When GaNi8 in I4/mmm is calculated with r²SCAN+rVV10, the volume is 11 Å³/atom.
We ran r²SCAN+rVV10 on MoTaW3 in I4mm and found that its volume is 16 Å³/atom.
When AgZn2BO4 in I-42m is calculated with WC, the volume is 10 Å³/atom.
We ran LDA on CuNSSi in P6_3mc and found that its volume is 18 Å³/atom.
We ran rev-vdW-DF2 on Sr3InO in Pm-3m (+2% biaxial strain in the (001) plane) and found that its volume is 28 Å³/atom.
When SnV2 in I4/mmm is calculated with HSE06, the volume is 15 Å³/atom.
We ran PBEsol on smithsonite (CO3Zn) in R-3c ((11-20) in-plane biaxial strain of -1%) and found that its volume is 9 Å³/atom. When unstrained CO3Zn (R-3c) is measured, the volume is 9.39 Å³/atom (diffraction).
When Li2MgSe4Sn in I-4 is calculated with PBEsol, the volume is 25 Å³/atom.
We ran AM05 on Al3Cu2PdSc2Zr in Amm2 and found that its volume is 17 Å³/atom.
When GaInSe2 in R-3m is calculated with r2SCAN, the volume is 24 Å³/atom.
We ran PET-OMAD-S (machine-learned potential) on Cs2PtCl2Br2 in Pmm2 (-2% biaxial strain in the (001) plane) and found that its volume is 37 Å³/atom.
We ran non-SCC DFTB (tight binding) on quartz (O2Si) in P3_221 and found that its volume is 12 Å³/atom. When it is measured, the volume is 12.58 Å³/atom (diffraction).
We ran r²SCAN+D3(BJ) on SSeZr in P2_1/m ((100) in-plane biaxial strain of +0.75%) and found that its volume is 25 Å³/atom.
We ran PBEsol on MnNb4 in I4/m ((001) in-plane biaxial strain of +2%) and found that its volume is 16 Å³/atom.
When Al2CNSc6 in Fm-3m (uniaxial [111] strain of +1.2%) is calculated with MS1, the volume is 18 Å³/atom.
When CuPdZn2 in Fm-3m is calculated with AM05, the volume is 13 Å³/atom.
When Hg3Zn2Se2Te3 in R3m is calculated with HSE06, the volume is 30 Å³/atom.
We ran MACE-MPA-0 (machine-learned potential) on GaO4V in P2/c and found that its volume is 10 Å³/atom.
We ran r²SCAN+rVV10 on tetragonal CdCu2GeSe4 ((001) in-plane biaxial strain of -1.2%) and found that its volume is 23 Å³/atom.
When NiRuSc2 in P4/mmm (at a pressure of 5 GPa) is calculated with r2SCAN, the volume is 15 Å³/atom.
We ran LDA on Ga2NSb in Pmc21 (at 4 GPa) and found that its volume is 18 Å³/atom.
When Al2In2N3Sb in Pm is calculated with r2SCAN, the volume is 17 Å³/atom.
We ran SevenNet-0 (machine-learned potential) on CaPdAlSi2 in I-4m2 and found that its volume is 18 Å³/atom.
We ran SOGGA on K2Li2Se4Sn in C2/m and found that its volume is 24 Å³/atom.
We ran r2SCAN on Au2S in Pn-3m (at a pressure of 4 GPa) and found that its volume is 23 Å³/atom. As measured, Au2S (Pn-3m) at ambient pressure has a volume of 21.09 Å³/atom (diffraction).
We ran PET-OMAD-S (machine-learned potential) on Ga3Y4Zn in Imm2 and found that its volume is 23 Å³/atom.
We ran PET-OMAD-S (machine-learned potential) on Ca2MgTe3 in Cmcm and found that its volume is 36 Å³/atom.
When LaRu2SiAs in I4mm (at 2 GPa) is calculated with rev-vdW-DF2, the volume is 18 Å³/atom.
We ran HSE06 on A15 Nb3Si in Pm-3n (uniaxial [110] strain of +0.5%) (remark: doubtful: the cells may differ in a second way, such as a distortion that only some of them made, so their differences needn't come from the stated change) and found that its volume is 16 Å³/atom. Measurements on unstrained Nb3Si (Pm-3m) find a volume of 18.79 Å³/atom (diffraction).
When CoNb2Ni3 in R-3m (at a pressure of 10 GPa) is calculated with HSE06, the volume is 12 Å³/atom.
When CdMgSSe in P3m1 (at a pressure of 6 GPa) is calculated with WC, the volume is 23 Å³/atom.
We ran r²SCAN-L on NbRhZr2 in P4/mmm and found that its volume is 19 Å³/atom.